tetragonal titanium nitride fluoride (I41md); PBEsol; unit-cell edge length a: 3.858 Å; c: 9.884 Å
cubic strontium chloride(110) slab, 7.3 Å film; SevenNet-l3i5+D3(BJ) (machine-learned potential); specific surface energy: 0.40 J/m2
orthorhombic Al3GaSb2As2 (Fmm2); PBE; cell volume per atom: 26.8 A^3/atom
SnSiGe2 (P-4m2), neutral Si vacancy, 32-atom cell, from the pure elements; PBEsol; formation enthalpy: 2.11 eV
monoclinic Ge2Si(100) slab (C2/m), 11.9 Å film, hydrogen-capped; PBEsol; conduction band minimum below the vacuum level: 3.48 eV
lonsdaleite (carbon), (0001) surface plane, 8.3 Å film, hydrogen-capped; PBEsol; E_surf with the bulk solid and H2 molecules as reference states: -0.978 J/m2
tetragonal Zn5Se4Te(100) slab (I-4m2), 4.1 Å film; BLYP+D3(BJ); specific surface energy: 0.64 J/m2
AgCuAl2 (R3m); PBE; mean density of states in a window of roughly ±0.2 eV centred on EF: 0.296 states/eV per atom; modulus of rigidity (Hill average): 38.68 GPa; polycrystalline Young's modulus (Hill): 102.3 GPa; elastic stiffness c11: 137.0 GPa; elastic stiffness c12: 73.19 GPa; elastic stiffness c13: 65.72 GPa
AlPb2TaO6 (Pmm2), neutral O vacancy (site 2 of 5), 40-atom cell, from the pure elements; MACE-MPA-0+D3(BJ) (machine-learned potential); formation enthalpy: 4.70 eV
InAlPSb (R3m), neutral In vacancy, 28-atom cell, from the pure elements; MACE-MPA-0+D3(BJ) (machine-learned potential); formation enthalpy: 2.18 eV
ε-indium monoselenide, ultrathin sheet, 2 layers; HSEsol; conduction band minimum below the vacuum level: 4.42 eV [measured: InSe (layered, R3m): electron affinity 4.45 eV (few layers)]
orthorhombic indium monosulfide, neutral indium vacancy (VIn), 32-atom cell, In-rich; PBEsol; formation enthalpy: 3.23 eV
rhombohedral Hf2Ti2C3N (R3m), boron replacing carbon (BC) (site 2 of 3), 8.33% B; PBEsol; mean density of states in a window of roughly ±0.4 eV centred on EF: 0.198 states/eV per atom
rhombohedral MgCd3Te4 (R3m), arsenic replacing tellurium (AsTe) (site 1 of 4), 6.25% As; PBEsol; calculated widest band gap in the vicinity of the Fermi level: 0.809 eV; calculated electronic gap between occupied and empty levels: 0.000 eV
monoclinic YGaInN3 (Cm); LDA; cell volume per atom: 14.3 A^3/atom
tetragonal Ba2Te3(110) slab (I41md), 4.7 Å film; HSE06; conduction band minimum below the vacuum level: 2.80 eV
monoclinic Cd10SeSTe8 (Pm); PBEsol; reciprocal of the direction-averaged inverse hole effective mass: 0.125 m0; ΔH_mix relative to Cd5STe4 (R3m) and Cd5SeTe4 (R3m): -0.476 meV/atom
trigonal tungsten sulfoselenide (P-3m1), ultrathin sheet, 3 layers; PBE+D3(BJ); cleaving energy: 0.60 J/m2
alpha-cristobalite silica (P41212), boron replacing silicon (BSi), 1 in 8; MACE-MPA-0 (machine-learned potential); energy of substitution: 3.68 eV
NiFe, (101) film, about 10 Å thick ({111} on the underlying cubic axes), with Al for the outermost Fe; PBE; work function Φ: 4.57 eV
orthorhombic ZrGeTe4(110) slab (Cmc21), 7.7 Å film; PBE0@PBE; calculated minimum direct energy gap: 1.651 eV
monoclinic Ga3AlO6 (Cm), neutral aluminum antisite on the gallium site (AlGa) (site 3 of 3), 30-atom cell, from the pure elements; PBEsol (remark: doubtful: it includes the strain energy of another functional's geometry); formation enthalpy: -2.66 eV
β-H2NiO2, ultrathin sheet, 3 layers; HSE06; ionization potential (IP): 4.21 eV
monoclinic InGa5Te5Se (Cm), ultrathin sheet, 1 layer; LDA (remark: doubtful); ionization potential (IP): 5.35 eV
γ-titanium aluminide(101) slab, 9.2 Å film; r2SCAN; work function Φ: 4.37 eV
B2AsSb (R3m), (11-20) surface, 5.3 Å film; r2SCAN; work function Φ: 5.51 eV
rhombohedral Ge3Si (R-3m); HSE06@PBE; calculated widest band gap in the vicinity of the Fermi level: 0.817 eV; calculated electronic gap between occupied and empty levels: 0.817 eV
orthorhombic CoNiGeSi(110) slab (Pmm2), 4.4 Å film; PBEsol; mean density of states in a window of roughly ±0.2 eV centred on EF: 0.839 states/eV per atom
hexagonal boron nitride (P-6m2), ultrathin sheet, 3 layers; rev-vdW-DF2; ionization potential (IP): 5.95 eV
rhombohedral Ga2PAs (R3m), neutral phosphorus vacancy (VP) (site 2 of 2), 32-atom cell; PBEsol; mean radial shift ⟨Δr⟩ of the defect's first neighbours (negative if inward): -0.099 Å; greatest distance moved by any host atom: 0.351 Å
tetragonal magnesium acetylide (I4/mmm); PBEsol; calculated minimum direct energy gap: 3.607 eV
monoclinic In4As3Sb (Cm), neutral indium vacancy (VIn) (site 5 of 6), 32-atom cell; r2SCAN; mean radial shift ⟨Δr⟩ of the defect's first neighbours (negative if inward): -0.367 Å; greatest distance moved by any host atom: 0.656 Å